{"formula": "rhombohedral Ga7N3SbAs3", "sg": "R3", "xc": "DFT-r2SCAN", "atomic volume [Å³ per atom]": 17.7}
{"formula": "hexagonal NbBC", "sg": "P-6m2", "xc": "DFT-PBEsol", "atomic volume [Å³ per atom]": 9.1}
{"formula": "tetragonal ZrO2", "measured": "volume 11.16 Å³/atom (diffraction)", "xc": "DFT-r2SCAN", "remark": "doubtful: two programs disagree under PBEsol", "atomic volume [Å³ per atom]": 11.3}
{"formula": "orthorhombic Ni2SnSb", "sg": "Pmmn", "xc": "DFT-r2SCAN", "atomic volume [Å³ per atom]": 17.0}
{"formula": "Ca2Pd3RhGe2P2", "sg": "C2", "xc": "MACE-MPA-0 (machine-learned potential)", "atomic volume [Å³ per atom]": 17.8}
{"formula": "half-Heusler HfRuSb", "xc": "DFT-PBEsol", "atomic volume [Å³ per atom]": 20.3}
{"formula": "monoclinic KAgInCl6", "sg": "C2", "xc": "DFT-PBEsol", "atomic volume [Å³ per atom]": 28.8}
{"formula": "TiTeSe4O12", "sg": "P-1", "xc": "MACE-MPA-0 (machine-learned potential)", "atomic volume [Å³ per atom]": 16.2}
{"formula": "cubic PbNbF6", "sg": "Fm-3m", "xc": "r²SCAN+SOC", "atomic volume [Å³ per atom]": 22.1}
{"formula": "MgLa2ZrO6", "sg": "P21/c", "xc": "DFT-r2SCAN", "atomic volume [Å³ per atom]": 13.3}
{"formula": "orthorhombic Cd2HgMg2S4Se", "sg": "Imm2", "xc": "SevenNet-l3i5 (machine-learned potential)", "atomic volume [Å³ per atom]": 20.7}
{"formula": "monoclinic Fe2IrRh3Pt3", "sg": "Cm", "xc": "MACE-MPA-0 (machine-learned potential)", "remark": "not the ground state", "atomic volume [Å³ per atom]": 14.3}
{"formula": "Sr2P2O7", "sg": "C2/m", "measured": "Sr2P2O7 (Pna21): volume 14.42 Å³/atom (diffraction)", "xc": "AM05", "atomic volume [Å³ per atom]": 14.7}
{"formula": "Sr6GeN2", "sg": "C2/m", "xc": "DFT-PBEsol", "atomic volume [Å³ per atom]": 30.6}
{"formula": "monoclinic Sr2Ca6SiGe3", "sg": "Pm", "xc": "DFT-PBEsol", "atomic volume [Å³ per atom]": 28.4}
{"formula": "AuAg4", "sg": "I4/mmm", "xc": "EAM (force field)", "atomic volume [Å³ per atom]": 17.0}
{"formula": "tetragonal Pb2Sn2Te3S", "sg": "P4/mmm", "xc": "DFT-PBEsol", "atomic volume [Å³ per atom]": 30.6}
{"formula": "orthorhombic TaNi2Cu", "sg": "Pmmn", "xc": "DFT-PBEsol", "atomic volume [Å³ per atom]": 12.2}
{"formula": "monoclinic Al3BNP3", "sg": "Cm", "xc": "r²SCAN+D4", "atomic volume [Å³ per atom]": 15.5}
{"formula": "monoclinic Na2AlScTe4", "sg": "P2/m", "xc": "DFT-HSE06", "atomic volume [Å³ per atom]": 28.1}
{"formula": "Cs2ThI6", "sg": "P-3m1", "xc": "r²SCAN+rVV10", "atomic volume [Å³ per atom]": 46.7}
{"formula": "orthorhombic ZnNa2SiSe4", "sg": "Fmm2", "xc": "DFT-r2SCAN", "atomic volume [Å³ per atom]": 26.0}
{"formula": "orthorhombic YCo2AlC", "sg": "Cmcm", "xc": "DFT-r2SCAN", "atomic volume [Å³ per atom]": 13.6}
{"formula": "orthorhombic Cd3HgSe3S", "sg": "Amm2", "xc": "DFT-HSE06", "atomic volume [Å³ per atom]": 28.3}
{"formula": "orthorhombic Pb2Sn2Se3Te", "sg": "Amm2", "xc": "r²SCAN+rVV10+SOC", "atomic volume [Å³ per atom]": 28.7}
{"formula": "orthorhombic CaLaIr4AsP3", "sg": "Imm2", "xc": "DFT-r2SCAN", "atomic volume [Å³ per atom]": 18.2}
{"formula": "Cd2Zn4STe5", "sg": "Cm", "xc": "Stillinger-Weber (force field)", "atomic volume [Å³ per atom]": 28.6}
{"formula": "tetragonal W5Ir4Ni", "sg": "P4/mmm", "xc": "DFT-r2SCAN", "atomic volume [Å³ per atom]": 14.5}
{"formula": "Y5AgSeS3", "sg": "Cm", "xc": "DFT-r2SCAN", "atomic volume [Å³ per atom]": 22.7}
{"formula": "monoclinic Bi2Ge2O7", "sg": "C2/m", "xc": "DFT-PBEsol", "atomic volume [Å³ per atom]": 14.8}
{"formula": "tetragonal Sc2ZrCo3", "sg": "P4/mmm", "xc": "SevenNet-0 (machine-learned potential)", "atomic volume [Å³ per atom]": 15.6}
{"formula": "orthorhombic Ir5Pt", "sg": "Cmmm", "xc": "PET-OMat-S (machine-learned potential)", "atomic volume [Å³ per atom]": 14.7}